Computed values

We ran r2SCAN on W$_{2}$NiB$_{2}$ (Immm, No. 71) and found that its ρ(300 K) is 24.0 uOhm cm. We ran r2SCAN on Co3Ge7 (Im-3m) and found that its ρ(300 K) is 50.0 uOhm cm. We ran r2SCAN on CaRu$_{2}$P$_{2}$ (I4/mmm, No. 139) and found that its ρ(300 K) is 20.0 uOhm cm. We ran r2SCAN on TbCu4Al8 (I4/mmm) and found that its ρ(300 K) is 13.0 uOhm cm. When Sm$_{2}$Pd$_{2}$Pb (P4/mbm, No. 127) is calculated with r2SCAN, the ρ(300 K) is 33.0 uOhm cm. When FePd$_{2}$ (I4/mmm, No. 139) is calculated with PBEsol, the ρ(300 K) is 2.3 uOhm cm. When SnP$_{3}$ (R$\bar{3}$m, No. 166) is calculated with PBEsol+SOC, the ρ(300 K) is 34.0 uOhm cm. When CaIn (I4/mmm, No. 139) is calculated with r2SCAN, the ρ(300 K) is 25.0 uOhm cm. When B2 C1 Dy1 Ni2 (I4/mmm, #139) is calculated with r2SCAN, the ρ(300 K) is 32.0 uOhm cm. As measured, it has a resistivity of 41.6 μΩ cm (single crystal, in the basal plane, 295 K, in-plane resistivity). We ran r2SCAN on SrPt4Ge12 (Im-3) and found that its ρ(300 K) is 91.0 uOhm cm. We ran r2SCAN on bcc Nb and found that its ρ(300 K) is 19.0 uOhm cm. When it is measured, the resistivity is 14.5 μΩ cm (295 K). We ran r2SCAN on D011 NiAl$_{3}$ and found that its ρ(300 K) is 14.0 uOhm cm. Measurements on it find a resistivity of 28.8 μΩ cm. When η-Ti$_{3}$NiAl$_{2}$O is calculated with r2SCAN, the ρ(300 K) is 130.0 uOhm cm. When In$_{3}$Se$_{2}$ (R$\bar{3}$m, No. 166) is calculated with r2SCAN, the ρ(300 K) is 43.0 uOhm cm. When hexagonal TaSi$_{2}$ is calculated with r2SCAN, the ρ(300 K) is 29.0 uOhm cm. As measured, it has a resistivity of 46.1 μΩ cm (bulk cast sputtering target). We ran PBEsol+SOC on Ca4PtZn3 (Pmm2) and found that its ρ(300 K) is 30.0 uOhm cm. We ran PBEsol on EuPd$_{2}$P$_{2}$ (I4/mmm, No. 139) and found that its ρ(300 K) is 21.0 uOhm cm. When La4Sb3 (I-43d) is calculated with PBEsol+SOC, the ρ(300 K) is 160.0 uOhm cm. When MnSn$_{2}$ (I4/mcm, No. 140) is calculated with PBEsol, the ρ(300 K) is 57.0 uOhm cm. We ran PBEsol on MnFe$_{5}$Al$_{6}$ (Cmmm, No. 65) and found that its ρ(300 K) is 43.0 uOhm cm. When BaRh$_{2}$Sn$_{2}$ (I4/mmm, No. 139) is calculated with PBEsol+SOC, the ρ(300 K) is 27.0 uOhm cm. When YRhGe$_{2}$ (Immm, No. 71) is calculated with r2SCAN, the ρ(300 K) is 36.0 uOhm cm. We ran PBEsol on Sr$_{5}$Rh$_{14}$B$_{10}$ (Fmmm, No. 69) and found that its ρ(300 K) is 23.0 uOhm cm. We ran r2SCAN on LaRu$_{2}$PN (Cmcm, No. 63) and found that its ρ(300 K) is 68.0 uOhm cm.